Simulation summary

Compound; Symmetry; Case; Theory; Remark; Result; measured
La4AgSe7; C2/m; -; hybrid DFT (HSE06); doubtful: it includes the strain energy of another functional's geometry; formation energy from the elements -1.8 eV atom⁻¹; -
ordered Hf0.5Ti2.5C; Pm; -; PET-OMat-S (machine-learned potential); without LO-TO splitting; highest Γ-point phonon frequency 661 1/cm; -
ordered Rb0.5K2.5P; P3m1; -; DFT (r2SCAN); -; bulk elastic modulus 16 GPa; -
K2GeBr6; I4/m; -; HSEsol; -; computed band gap 2.1 eV; -
SnZnTi6; P4/mmm; ε_biax = +1.5% in the (001) plane; DFT (r2SCAN); -; "lattice constant a 5.866 angstrom; lattice parameter c 3.998 angstrom; D_calc 5.689 g/cm³; ⟨dNN⟩ 2.858 angstrom; distance from titanium to the closest atom in its first coordination shell 2.835 angstrom; longest Ti bond length in the first coordination shell 3.023 angstrom"; -
Al4CuAg2Ir; P3m1; -; SCAN; doubtful: it includes the strain energy of another functional's geometry; formation energy from the elements -0.4 eV atom⁻¹; -
AlRu7; Fm-3m; +6.75% shear deformation between [110] and [001]; DFT (PBEsol); -; stress in shear 12.87 GPa; -
SnNb2Ba3O9; P-3m1; ε_biax = +1% in the (10-10) plane; SevenNet-0 (machine-learned potential); -; volume per atom 15 Å^3/atom; -
Ag2CuRu2; I4/mmm; -; RPA@r²SCAN; -; formation energy from the elements 0.2 eV atom⁻¹; -
AlNb4Ti5; P4/mmm; -; PET-OMAD-S (machine-learned potential); without LO-TO splitting; highest Γ-point phonon frequency 288 1/cm; -
Al6Cu3Ni2Co; Pm; -; DFT-LDA; -; "near-Fermi-level density of states (DOS, window half-width ≈ 0.4 eV) 0.318 states/eV per atom; largest local spin magnetic moment μ_spin 0.000 μB"; -
ordered Ba0.5Sr0.5Ta0.5Nb0.5O3; F-43m; -; DFT (PBEsol); -; volume per atom 13 Å^3/atom; -
Sc8AsPS4; Amm2; -; DFT (r2SCAN); -; near-Fermi-level density of states (DOS, window half-width ≈ 0.4 eV) 0.551 states/eV per atom; -
Cd3Sn2S3Se2; R3m; -; DFT (PBEsol); -; formation energy from the elements -0.4 eV atom⁻¹; -
PtGe6S2Se5; C2/m; -; DFT (PBEsol); -; "D_calc 6.253 g/cm³; ⟨dNN⟩ 2.558 angstrom; lattice constant a 12.96 angstrom; unit-cell parameter b 3.816 angstrom; lattice parameter c 11.87 angstrom; angle between the a and c axes of the conventional cell 99.63 deg"; -
Nb2BaO6; Pmma; ε_biax = +1.6% in the (010) plane; EV93; doubtful; hole eff. mass (directional harmonic avg.) 2.410 m0; -
D019 Co3Mo; P6_3/mmc; -; vdW-DF-cx; -; "near-Fermi-level density of states (DOS, window half-width ≈ 0.2 eV) 0.863 states/eV per atom; spin polarization ratio near the Fermi energy -1.97 %; largest local spin magnetic moment μ_spin 0.281 μB"; -
Pb2ZrBaO6; P4mm; -; DFT (r2SCAN); doubtful; hole eff. mass (directional harmonic avg.) 0.702 m0; -
Ca2TiO3F2; P4/nmm; -; hybrid DFT (HSE06); -; conduction-band effective mass 0.84 m0; -
Co2Fe3; P-3m1; ε_biax = -1.5% in the (0001) plane; DFT (PBEsol); -; magnetic moment per atom 2.3 μB/atom; -
CuHg2InS4; Cm; -; vdW-DF-C09; -; formation energy from the elements -0.6 eV atom⁻¹; -
InPdPt2Mg4; R-3m; lattice fixed to that of Mg4Pt2PdAg; DFT (PBEsol); -; "stiffness matrix element C33 231.0 GPa; stiffness matrix element C44 36.26 GPa; νH 0.351; speed of sound (longitudinal, polycrystalline) 4.374 km s⁻¹; vt (polycrystal) 2.093 km s⁻¹; Debye temperature from elastic constants 278.7 K"; -
V2MnBaK2O8; P-3m1; ε_biax = +2% in the (11-20) plane; DFT (PBEsol); -; magnetic moment per atom 0.4 μB/atom; -
arsenopyrite-type IrN2; -; -2.25% biaxial strain in (100), no Poisson relaxation; DFT (PBEsol); -; "hole eff. mass (directional harmonic avg.) 0.428 m0; mean in-plane normal stress in the tension-positive convention -26.06 GPa"; -
La2Co2PbGe3Si2; C2; -; SOGGA11; -; near-Fermi-level density of states (DOS, window half-width ≈ 0.4 eV) 0.401 states/eV per atom; -
Ruddlesden-Popper Ti2Ca3O7; -; ε_biax = +1.5% in the (001) plane; PBE0; -; computed lowest direct band-gap energy E_dir 4.712 eV; unstrained Ti2Ca3O7 (Cmc21): band gap 3.94 eV (single crystal, 300 K, optical absorption)
Ba2GaNbO6; P4/mmm; -; MACE-MPA-0 (machine-learned potential); -; "stiffness matrix element C44 87.11 GPa; νH 0.253; speed of sound (longitudinal, polycrystalline) 6.166 km s⁻¹; vt (polycrystal) 3.545 km s⁻¹; Debye temperature from elastic constants 487.8 K"; -
TiIrCo4; F-43m; -; PET-OMat-S (machine-learned potential); -; volume per atom 12 Å^3/atom; -
AgSbO2; R-3m; -; hybrid DFT (HSE06); -; "near-Fermi-level density of states (DOS, window half-width ≈ 0.2 eV) 0.207 states/eV per atom; ⟨vF⟩ 3.503 10⁵ m/s; stiffness matrix element C11 75.24 GPa; stiffness matrix element C12 55.65 GPa; stiffness matrix element C13 56.79 GPa; stiffness matrix element C33 217.2 GPa"; -
Cs2HAuCl6; I4/mmm; -; DFT (r2SCAN); -; computed band gap 1.9 eV; -
CoIr3; I4/mmm; -; DFT (PBEsol); doubtful; "magnetocrystalline anisotropy energy (MAE, easy axis positive) -0.466 meV/atom; magneto-crystalline anisotropy energy (MAE) per volume (positive values favour an easy axis) -5.653 MJ/m³"; -
Sr3NiNb2O9; P-3m1; -; DFT (r2SCAN); -; largest local spin magnetic moment μ_spin 1.671 μB; -